DFT results

Task: estimate the MACE-MPA-0 (machine-learned potential) result for Ta2CaBaO6 (P4/mmm).
Answer: ΔHf -3.0 eV/atom

Q: What does M06-SX give for Ca3SeTe2 (P-3m1) (on the lattice of Ca3STe2)?
A: The calculated lowest direct bandgap is 3.516 eV and the reciprocal of the direction-averaged inverse hole effective mass is 0.353 m0.

Task: estimate the r²SCAN result for AgAu (P2_1/m) (on the lattice of AuIn).
Answer: density of states within about 0.2 eV of the Fermi energy 0.281 states/eV per atom

Task: estimate the GGA-PBEsol result for PuSi (Fm-3m) (remark: not the ground state).
Answer: crystal density 9.771 g/cm^3, mean NN distance 2.849 angstrom, a-axis length 5.698 angstrom and shortest interatomic distance involving Pu 2.849 angstrom
In the lab, PuSi (FeB type, Pnma) shows a density of 10.15 g/cm³ (X-ray density).

Task: estimate the SevenNet-0 (machine-learned potential) result for In2Ca3O6 (I4/mmm).
Answer: V/N 15 Å3/atom

Task: estimate the PET-OMAD-S (machine-learned potential) result for SnPb4Se4Te (R3m).
Answer: G_VRH 22.99 GPa, Young's modulus (Voigt–Reuss–Hill average) 59.29 GPa, polycrystalline Poisson's ratio ν (Hill average) 0.290, isotropic aggregate VP 3.120 km s⁻¹, vt (polycrystal) 1.698 km s⁻¹ and Debye characteristic temperature from elastic data 183.6 K
In experiments on Pb0.8Sn0.2Se0.8Te0.2 (alloy, Fm-3m), the Debye temperature is 189.3 K (from elastic constants, from measured sound speeds).

Q: What does SevenNet-l3i5 (machine-learned potential) give for Cr2Co3 (I4/mmm) (remark: without LO-TO splitting)?
A: The highest-frequency Γ mode without LO–TO splitting is 297 cm^-1.

Task: estimate the HSE12 result for PtHf2Se4Te2 (Cm).
Answer: calculated lowest direct bandgap 1.229 eV

Task: estimate the GGA-PBEsol result for Rh8HfAl3 (P3m1).
Answer: density of states within about 0.4 eV of the Fermi energy 0.827 states/eV per atom

Task: estimate the PET-MAD-S 1.6 (machine-learned potential) result for Sn3Sb2Se6 (P-31m) (+0.75% shear strain between [11-20] and [0001]).
Answer: energy difference ΔE with respect to the unstrained lattice 0.158 meV per atom and shear component of the stress tensor 0.213 GPa

Task: estimate the GW (G₀W₀@HSE06) result for Cr3As2O8 (P-1) (remark: not the ground state).
Answer: calculated bandgap energy 3.9 eV

Task: estimate the r²SCAN result for AlInPAs (Pmn2_1) (on the lattice of InGaPAs) (remark: without LO-TO splitting).
Answer: highest-frequency Γ mode without LO–TO splitting 421 cm^-1

Q: What does rVV10 give for C8H12S4 (P-1)?
A: The crystal density is 1.496 g/cm^3, the mean NN distance is 1.259 angstrom, the a-axis length is 6.522 angstrom, the lattice constant c is 6.827 angstrom and the d_avg (S site to first-shell neighbours) is 1.507 angstrom.

Task: estimate the TASK result for NiCeGe (P6_3/mmc).
Answer: median optical transition energy 0.999 eV

Task: estimate the GFN1-xTB (tight binding) result for Ga6AlN2P5 (Cm).
Answer: V/N 19 Å3/atom

Q: What does PET-MAD-S 1.6 (machine-learned potential) give for TiZr3Sb2As2 (P-6m2) (P3m1 order with 15% unlike pairs)?
A: The compression modulus is 103 GPa.